DFT results

Au2 Sn1 Sr1 Zn1 [I-4m2] was studied in r2SCAN meta-GGA, where its e-ph resistivity at 300 K (I ∥ ab) equals 27.15 uOhm cm, its c-axis ρ_e-ph at 300 K equals 42.26 uOhm cm, its electron-phonon coupling constant λ equals 0.730 and its conduction-electron mean free path at 300 K equals 4.941 nm.
In1 O7 Si2 Y1 [C2] was studied in SevenNet-0+D3(BJ) (machine-learned potential), where its Debye temperature Θ_D from the average sound velocity equals 506.0 K.
Hg1 Li1 Nb1 Pt1 [F-43m] was studied in DFT (PBEsol) (remark: doubtful), where its average high-frequency dielectric constant equals 26.97 and its long-wavelength refractive index n_∞ averaged over polarisation directions equals 5.193.
Al1 F6 K1 Tl2 [Fm-3m] was studied in HSE06 hybrid DFT, where its lowest zone-centre optic mode frequency (negative when imaginary) equals -43.06 1/cm.
Within HSE06 hybrid DFT, Pd3MgIn2 [P-3m1] is found to have an average volume per atom of 17.0 Å^3/atom.
Within DFT (PBEsol), In3 O6 Sc1 [R3] is found to have a shear modulus (VRH average) of 66.51 GPa, a polycrystalline Young's modulus (Hill) of 176.7 GPa, an elastic tensor component C11 of 287.8 GPa, an elastic tensor component C12 of 152.3 GPa and an elastic tensor component C13 of 116.7 GPa.
ordered GaP0.8Sb0.2 [Cm] was studied in N12 (remark: doubtful), where its CBM effective mass equals 0.26 m_0.
Mg2As2O7 (magnesium pyroarsenate) [C2/m] (at 15 GPa) was studied in HSE06 hybrid DFT, where its lowest zone-centre optic mode frequency (negative when imaginary) equals -110.0 1/cm.
Within PET-OMat-S (machine-learned potential), Co6 Ga2 V3 Zn1 [Immm] is found to have a bulk modulus of 198 GPa.
Within DFT-LDA, Ni6 P4 Zr1 [P-6m2] is found to have a mean density of states in a window of roughly ±0.4 eV centred on E_F of 0.600 states/eV per atom.
Within DFT-LDA, Sb1 Sc1 Se1 [P4/nmm] is found to have an elastic tensor component C33 of 125.7 GPa, an elastic tensor component C44 of 27.32 GPa, a ν_VRH of 0.234, a polycrystalline longitudinal sound velocity of 4.578 km s⁻¹, a v_t (polycrystal) of 2.699 km s⁻¹ and a Debye temperature Θ_D from the average sound velocity of 314.3 K.
B19 TiPd [Pmma] (-1.2% biaxial strain in the (100) plane) was studied in BEEF-vdW, where its average volume per atom equals 15.7 Å^3/atom. Measurements on unstrained TiPd (Pm-3m) find a volume of 16.08 Å³/atom (diffraction).